Simulation summary

As measured, MnB2 (P6/mmm) has a bulk modulus of 169.9 GPa (powder, X-ray diffraction in a diamond anvil cell). According to r²SCAN, AlB2-type MnB2 (space group P6/mmm) has an incompressibility of 196 GPa. According to r²SCAN, K4TeO4 (space group P-1) has an incompressibility of 31 GPa. According to r²SCAN, HoRu₂B₂ (space group Fddd) has an incompressibility of 194 GPa. According to r²SCAN, Ni₆AlGe (space group P4/mmm) has an incompressibility of 209 GPa. Experiment gives MgSe (Fm-3m) a bulk modulus of 62.8 GPa (powder, energy-dispersive X-ray diffraction under pressure). At the r2SCAN+rVV10 level, NiAs-type MgSe (space group P63/mmc) shows an incompressibility of 68 GPa. According to r²SCAN, Bi₂NiO₆ (space group P4₂/mnm) has an incompressibility of 158 GPa. According to r²SCAN, NaAg₃Al₂ (space group P6/mmm) has an incompressibility of 72 GPa. At the r²SCAN level, L12 MnPt₃ shows an incompressibility of 228 GPa. According to r²SCAN, La₂Pt₃Si₅ (space group Ibam) has an incompressibility of 141 GPa. According to r2SCAN+rVV10, ScGe₃Te₆ (space group P1̄) has an incompressibility of 24 GPa. At the r2SCAN+rVV10 level, NaNdBr4 (space group P2/c) shows an incompressibility of 20 GPa. According to r2SCAN+rVV10, Ba₆BiP₃ (space group P2₁/m) has an incompressibility of 29 GPa.